Calculated properties

When LaB2O4Br (P-1, #2) is calculated with PBEsol, the mean atomic volume is 13.9 A^3/atom.

We ran PBEsol+D3(BJ) on Sr2S3 (I41md) and found that its mean atomic volume is 23.2 A^3/atom.

When MoW3S8 (R3m, #160) is calculated with SevenNet-0+D3(BJ) (machine-learned potential), the mean atomic volume is 17.3 A^3/atom.

We ran SevenNet-l3i5 (machine-learned potential) on TiCoCuAl (Pmm2) and found that its mean atomic volume is 13.2 A^3/atom.

When LaAlRu (Imma) is calculated with PET-OMat-S (machine-learned potential), the mean atomic volume is 20.2 A^3/atom.

We ran PBE on HfAuGa (P-6m2, #187) and found that its mean atomic volume is 18.3 A^3/atom.

When MnCo3 (P4/mmm) is calculated with PBEsol, the mean atomic volume is 11.1 A^3/atom.

When GaScP2 (P-4m2, #115) is calculated with PET-MAD-S 1.6 (machine-learned potential), the mean atomic volume is 23.1 A^3/atom.

When zinc-blende SiGe is calculated with PBE, the mean atomic volume is 22.1 A^3/atom.

When scheelite-type zirconium(IV) silicate is calculated with MACE-MPA-0 (machine-learned potential), the mean atomic volume is 10.3 A^3/atom. Experimentally, it has a volume of 9.81 Å³/atom (diffraction).

When ScNbAl2Sb2 (Pm) is calculated with PBEsol, the mean atomic volume is 19.3 A^3/atom.

When TiTa2VO8 (P2/m, #10) is calculated with PBEsol, the mean atomic volume is 11.0 A^3/atom.

When CdCO3 (Pnma) is calculated with r²SCAN, the mean atomic volume is 11.9 A^3/atom. As measured, CdCO3 (R-3c) has a volume of 11.39 Å³/atom (diffraction).

We ran PET-OMat-S+D3(BJ) (machine-learned potential) on In4AsSbP2 (Amm2, #38) and found that its mean atomic volume is 28.6 A^3/atom.

When 2H-stannic sulfide is calculated with MACE-MPA-0+D3(BJ) (machine-learned potential), the mean atomic volume is 22.2 A^3/atom.

We ran PBEsol on Mg2CdZn3O6 (P31m, #157) and found that its mean atomic volume is 12.4 A^3/atom.